Task: estimate the r²SCANh result for CaVO2 [R-3m].
Answer: formation energy per atom -2.9 eV per atom

Q: What does r2SCAN meta-GGA give for Ag3AsSe4 [Pmn21]?
A: The r2SCAN high-frequency relative permittivity is 10.40.

Q: What does r2SCAN meta-GGA give for SrCuF4 [I4/mcm]?
A: The average volume per atom is 14 Å3/atom.
Experiment gives it a volume of 14.16 Å³/atom (diffraction).

Q: What does r2SCAN meta-GGA give for the (01-11) facet of V2Mn4Al3 [P-3m1]?
A: The work function Φ is 3.9 eV.

Task: estimate the r²SCAN+U+rVV10 result for LiV(PO4)(OH) [P-1].
Answer: computed direct band gap 1.54 eV

Q: What does r2SCAN meta-GGA give for the (101) facet of Zr2Al3 [Fdd2]?
A: The specific surface energy is 1.9 J m⁻².

Task: estimate the the RPA on formation and cohesion (on r²SCAN's orbitals) result for Fe2IrSi [F-43m].
Answer: RPA atomization energy per atom 5.36 eV per atom and compound formation energy from RPA total energies -0.325 eV per atom

Task: estimate the r²SCAN+U+rVV10 result for Ni2V4O9 [Cc].
Answer: G 90 GPa and E 237 GPa